We ran PBEsol+D3(BJ) on BeCd4Se5 [I-4] and found that its calculated smallest direct gap is 1.024 eV. When CMn2 [C2/m] (magnetic ordering: 90° spiral) is calculated with HSE (remark: doubtful: it includes the strain energy of another functional's geometry), the energy relative to the parallel start is 143.7 meV per Mn atom. When C13H10P4O5 [C2] is calculated with r2SCAN+D3(BJ), the volume is 11.8 Å³/atom. When TaNb5C6 [R32] is calculated with r²SCAN, the density is 7.552 g/cm³, the mean distance to the nearest neighbour is 2.133 Å, the lattice constant a is 6.408 Å, the lattice constant c is 13.31 Å and the mean distance from the C site to its 4 nearest neighbours is 2.156 Å. When Ta2Pt2AlIn [P-4m2] is calculated with RPA@r2SCAN, the energy of formation is -0.56 eV/atom. We ran HSE on SiGe [P63mc] and found that its density is 3.926 g/cm³, its mean distance to the nearest neighbour is 2.398 Å, its lattice constant a is 3.914 Å, its lattice constant c is 12.84 Å and its mean distance from the Ge site to its 4 nearest neighbours is 2.401 Å. When AgAuGa2Se8 [P-1] is calculated with r2SCAN+SOC, the calculated band gap is 0.00 eV. When Pb2MgZnS4 [Pm] (in the Pb2MgZnSe4 lattice) is calculated with WC (remark: doubtful: a control may not isolate what it is meant to, or may not be quite as described), the hole mass (harmonic mean over directions) is 1.294 m_e. When LaAuTe2 [R-3m] is calculated with GGA-PBEsol, the calculated smallest direct gap is 1.128 eV. We ran PET-OMat-S (machine-learned potential) on LaYCu2Ni2 [P-3m1] (remark: without LO-TO splitting) and found that its top optical phonon is 223 cm-1. We ran GGA-PBEsol on Hf2TiO5 [Cmc2_1] (P = 4 GPa) (remark: doubtful: it relaxed to a cell whose proportions differ from the given one's by over 8%) and found that its volume is 12.5 Å³/atom. As measured, unstrained C11H7N (P21) has a volume of 10.20 Å³/atom (100 K, diffraction). We ran r2SCAN+D4 on C11H7N [P2_1] (under biaxial strain of +2.25% in the (001) plane) and found that its volume is 10.3 Å³/atom.